Calculated properties

RPBE gives tremolite Ca2Mg5Si8O24H2 (remark: of the electrons alone, at long wavelengths) an index of refraction of 1.64 and a birefringence magnitude of 0.0400. In the lab, it shows a refractive index of 1.622 (tremolite, at 589 nm, single value for birefringent mineral) and a size of the birefringence of 0.027 (tremolite, at 589 nm, mean birefringence).
HSE06+D3 gives stibiocolumbite (NbSbO4) (remark: of the electrons alone, at long wavelengths) an index of refraction of 2.31 and a birefringence magnitude of 0.0489. Experimentally, it has a refractive index of 2.44 (stibiocolumbite, at 589 nm, middle principal value).
PBEsol predicts that BaTm2CuO5 (space group Pnma) (remark: of the electrons alone, at long wavelengths) has an index of refraction of 2.66 and a birefringence magnitude of 0.673.
r2SCAN0 gives KI (space group Fm-3m) (remark: of the electrons alone, at long wavelengths) an index of refraction of 1.63 and a birefringence magnitude of 0.000. As measured, it has a refractive index of 1.677 (cubic, at 589 nm, 298 K).
HSE06 predicts that thortveitite-type Mn2P2O7 (space group C2/m) (on the r2SCAN+U structure) (remark: on the structure from r²SCAN+U, of the electrons alone, at long wavelengths) has an index of refraction of 1.70 and a birefringence magnitude of 0.0263. Measurements on Mn2P2O7 (C2/m) find a refractive index of 1.695 (at 589 nm).
PBE+D3 gives neodymium dititanate (Nd2Ti2O7) (space group P21) (remark: of the electrons alone, at long wavelengths) an index of refraction of 2.35 and a birefringence magnitude of 0.118.
r2SCAN+D3 predicts that double perovskite TaAlCa2O6 (remark: of the electrons alone, at long wavelengths) has an index of refraction of 2.00 and a birefringence magnitude of 0.0145.
r2SCAN with spin-orbit coupling, by independent particles and with the shift to HSE06's gap, at long wavelengths predicts that wurtzite cadmium sulfide (space group P63mc) (on the r2SCAN+rVV10 structure) has an index of refraction of 2.28 and a birefringence magnitude of 0.00724. Experimentally, it has a refractive index of 2.506 (wurtzite, at 589 nm, 293 K) and a size of the birefringence of 0.014 (single crystal, at 550 nm).
revPBE gives ZnLa2BaO5 (space group I4/mcm) (remark: of the electrons alone, at long wavelengths) an index of refraction of 2.18 and a birefringence magnitude of 0.0238.
HSE06+D3 gives potassium perchlorate (KClO4) (space group Pnma) (remark: of the electrons alone, at long wavelengths) an index of refraction of 1.47 and a birefringence magnitude of 0.00304. Experimentally, it has a refractive index of 1.4724 (at 589 nm, tabulated value at the sodium D line).
PBE+D3 predicts that double perovskite NbInCa2O6 (remark: of the electrons alone, at long wavelengths) has an index of refraction of 2.19 and a birefringence magnitude of 0.0329.
r2SCAN with independent particles and HSE06's gap, at 589 nm gives delafossite CuAlO2 (space group R-3m) (on the r2SCAN structure) an index of refraction of 2.24 and a birefringence magnitude of 0.367.
r2SCAN0 predicts that InBr (space group Cmcm) (remark: of the electrons alone, at long wavelengths) has an index of refraction of 2.45 and a birefringence magnitude of 0.218.
revPBE+D3 predicts that barium manganite (BaMnO3) (space group P63mc) (remark: of the electrons alone, at long wavelengths) has an index of refraction of 2.38 and a birefringence magnitude of 0.777.
r2SCANh gives celestine (SrSO4) (space group Pnma) (remark: of the electrons alone, at long wavelengths) an index of refraction of 1.62 and a birefringence magnitude of 0.0108. Experiment gives it a refractive index of 1.622 (celestine) and a size of the birefringence of 0.009 (celestine, at 589 nm, gamma minus alpha).
r²SCAN predicts that NaCl-type potassium bromide (remark: of the electrons alone, at long wavelengths) has an index of refraction of 1.56 and a birefringence magnitude of 0.000. In experiments on KBr (Fm-3m), the refractive index is 1.537 (extrapolated to infinite wavelength).
PBE0 gives ZnBa3Sb2O9 (space group P63/mmc) (remark: of the electrons alone, at long wavelengths) an index of refraction of 1.93 and a birefringence magnitude of 0.0315.
r2SCANh gives beryllium aluminum silicate (Be3Al2Si6O18) (space group P6/mcc) (remark: of the electrons alone, at long wavelengths) an index of refraction of 1.54 and a birefringence magnitude of 0.00159. In the lab, Be3Al2Si6O18 (P6/mcc) shows a refractive index of 1.582 (beryl, single crystal, at 589 nm, mean of the principal indices) and a size of the birefringence of 0.006 (beryl, single crystal, at 589 nm).
r2SCAN+rVV10 with independent particles and HSE06's gap, at 589 nm predicts that paraelectric antimony sulfoiodide (on the r2SCAN+rVV10 structure) has an index of refraction of 3.63 and a birefringence magnitude of 0.987. In experiments on SbSI (phase not stated), the refractive index is 2.7 (least principal value).
BLYP gives rock-salt calcium selenide (space group Fm-3m) (remark: of the electrons alone, at long wavelengths) an index of refraction of 2.32 and a birefringence magnitude of 0.000. As measured, it has a refractive index of 2.274 (B1, at 589 nm).
r²SCAN predicts that chalcopyrite cadmium silicon arsenide (remark: of the electrons alone, at long wavelengths) has an index of refraction of 3.38 and a birefringence magnitude of 0.0139.
PBE0 predicts that Sr5Nb4O15 (space group P-3c1) (remark: of the electrons alone, at long wavelengths) has an index of refraction of 2.05 and a birefringence magnitude of 0.126.
r²SCAN gives dolomite (calcium magnesium carbonate) (on the r2SCAN+rVV10 structure) (remark: of the electrons alone, at long wavelengths) an index of refraction of 1.63 and a birefringence magnitude of 0.173. As measured, it has a refractive index of 1.622 (dolomite, single crystal, at 589 nm, mean of principal indices) and a size of the birefringence of 0.18 (dolomite, single crystal).
PBEsol predicts that zinc-blende silver iodide (remark: of the electrons alone, at long wavelengths) has an index of refraction of 2.36 and a birefringence magnitude of 0.000. Measurements on it find a refractive index of 2.22 (sphalerite, at 589 nm). Measurements on AgI (iodyrite, P63mc) find a size of the birefringence of 0.01 (single crystal, at 589 nm).
revPBE gives chrysoberyl (beryllium aluminate) (remark: of the electrons alone, at long wavelengths) an index of refraction of 1.78 and a birefringence magnitude of 0.00957. In the lab, it shows a refractive index of 1.748 (chrysoberyl, natural mineral) and a size of the birefringence of 0.009 (chrysoberyl, single crystal, approximate).
LDA gives zabuyelite (lithium carbonate) (space group C2/c) (remark: of the electrons alone, at long wavelengths) an index of refraction of 1.59 and a birefringence magnitude of 0.148. Experimentally, it has a refractive index of 1.43 (monoclinic, at 589 nm, lower of two listed values).
r2SCAN with independent particles and G0W0's gap, at 589 nm predicts that bismuth oxyselenide (Bi2O2Se) (space group I4/mmm) (on the r2SCAN structure) has an index of refraction of 3.85 and a birefringence magnitude of 0.794.
r2SCAN+rVV10 predicts that NaCl-type barium sulfide (remark: of the electrons alone, at long wavelengths) has an index of refraction of 2.10 and a birefringence magnitude of 0.000. Experiment gives it a refractive index of 2.155 (at 589 nm, 298 K).
PBEsol+U predicts that Gd2CuO4 (space group I4/mmm) (on the r2SCAN+D3 structure) (remark: on the structure from r²SCAN+D3, of the electrons alone, at long wavelengths) has an index of refraction of 2.63 and a birefringence magnitude of 0.642.
RPBE gives wurtzite cadmium selenide (space group P63mc) (remark: of the electrons alone, at long wavelengths) an index of refraction of 2.73 and a birefringence magnitude of 0.0135. Experimentally, it has a refractive index of 2.6 and a size of the birefringence of 0.019 (single crystal, positive uniaxial).
r²SCAN gives cubic lithium iodide (on the r2SCAN+D4 structure) (remark: of the electrons alone, at long wavelengths) an index of refraction of 1.96 and a birefringence magnitude of 0.000. When LiI (Fm-3m) is measured, the refractive index is 1.955 (at 589.3 nm).
r2SCAN with independent particles and HSE06's gap, at long wavelengths predicts that rock-salt LiCl (space group Fm-3m) (on the r2SCAN structure) has an index of refraction of 1.71 and a birefringence magnitude of 0.000. When it is measured, the refractive index is 1.66 (rocksalt, single crystal).